MoCu$_2$ (I4/mmm) was studied in optB88-vdW (remark: without LO-TO splitting), where its highest Γ-point phonon frequency equals 219 cm^-1.

In experiments on Ti2Sn (P63/mmc) at ambient pressure, the volume is 17.81 Å³/atom (diffraction). Within DFT-HSE06, Ti$_2$Sn (P6$_3$/mmc) (at 8 GPa) is found to have an atomic volume of 17 Å^3/atom.

As measured, NaMgSb (P4/nmm) has a volume of 27.57 Å³/atom (diffraction). Within PET-OMat-S (machine-learned potential), NaMgSb (P4/nmm) is found to have an atomic volume of 28 Å^3/atom.

Pt$_2$Ni$_4$AlGe$_5$ (I4/mmm) was studied in DFT-r2SCAN, where its density ρ equals 10.44 g/cm^3, its average distance from each atom to its closest neighbor equals 2.559 Å, its a equals 4.190 Å, its c-axis length equals 18.39 Å and its mean bond length between the Pt site and its 14 nearest neighbours equals 2.864 Å.

Within PET-MAD-S 1.6 (machine-learned potential), HfTi$_3$C$_2$N$_2$ (Pmmm) is found to have a lowest q = 0 optical phonon frequency ν$_{opt}$ (minus sign if imaginary) of 154.5 cm^-1.

Mg$_2$Pd$_3$Sn (P-3m1) was studied in PET-OMat-S (machine-learned potential), where its Voigt–Reuss–Hill shear modulus equals 30.55 GPa, its VRH Young's modulus equals 83.36 GPa, its second-order elastic constant C$_{11}$ equals 161.6 GPa, its second-order elastic constant C$_{12}$ equals 75.45 GPa, its second-order elastic constant C$_{13}$ equals 66.94 GPa and its second-order elastic constant C$_{33}$ equals 180.0 GPa.

Within HSEsol, SrAgZn$_2$In (Imm2) is found to have a calculated bandgap energy of 0.0 eV.

VCo (Pm-3m) was studied in MS1, where its calculated bandgap energy equals 0.0 eV.

Within GFN1-xTB (tight binding), Si3Ge2Sn (I-4m2) (-2.4% uniaxial strain along [001]) is found to have an E$_{strain}$ of 2.918 meV atom⁻¹ and an axial stress under uniaxial loading (tensile positive) of -1.571 GPa.

Within MACE-MPA-0 (machine-learned potential), Ta$_2$WTiC$_4$ (Cmmm) is found to have a Voigt–Reuss–Hill shear modulus of 198.1 GPa, a VRH Young's modulus of 499.8 GPa, a ν$_{VRH}$ of 0.262, a polycrystalline P-wave velocity of 7.026 km/s, a polycrystalline shear wave velocity of 3.992 km/s and an elastic Debye temperature θ$_D$ of 599.3 K.

Measurements on unstrained PtNi3 (Cu3Au type (L1_2), ordered, Pm-3m) find a saturation moment per atom of 0.38 μB (annealed, ordered; extrapolated to 0 K). Within SCAN, L12 PtNi3 (Pm-3m) (-2% biaxial strain in the (110) plane) is found to have a magnetic moment per atom of 0.7 μB per atom.

Within vdW-DF-cx, Zr$_4$Ti$_4$Si$_3$Ge (I4mm) is found to have an electronic DOS in a window of about ±0.4 eV centered on the Fermi energy of 0.848 states/eV per atom.

GaAl$_2$BN$_4$ (I-4) (at 2 GPa) was studied in PET-OMat-S (machine-learned potential), where its atomic volume equals 9 Å^3/atom.

Within DFT-r2SCAN, LaRuGe (P63/mmc) is found to have an electronic DOS in a window of about ±0.2 eV centered on the Fermi energy of 0.681 states/eV per atom, a free-carrier plasma energy averaged over all directions of 4.036 eV, a free-carrier plasma energy in the ab plane of 4.271 eV, a Drude plasma energy ħω_p along the c axis of 3.521 eV, a direction-averaged ρλ of 15.86 10⁻¹⁶ Ω m² and a ρλ figure of merit for basal-plane transport of 14.99 10⁻¹⁶ Ω m².

Within DFT-r2SCAN, ScRu$_2$RhB$_2$ (Cmmm) is found to have an electronic DOS in a window of about ±0.2 eV centered on the Fermi energy of 0.536 states/eV per atom, a free-carrier plasma energy averaged over all directions of 4.341 eV and a direction-averaged ρλ of 11.98 10⁻¹⁶ Ω m².

Within DFT-r2SCAN, ordered BaS$_{0.25}$Se$_{0.75}$ (Cmmm) ((100) in-plane biaxial strain of +2.4%) is found to have an a of 9.170 Å, a length of lattice vector b of 13.50 Å, a c-axis length of 4.773 Å, a density ρ of 4.599 g/cm^3, an average distance from each atom to its closest neighbor of 3.301 Å and a shortest Ba–neighbor distance in the first coordination shell of 3.276 Å.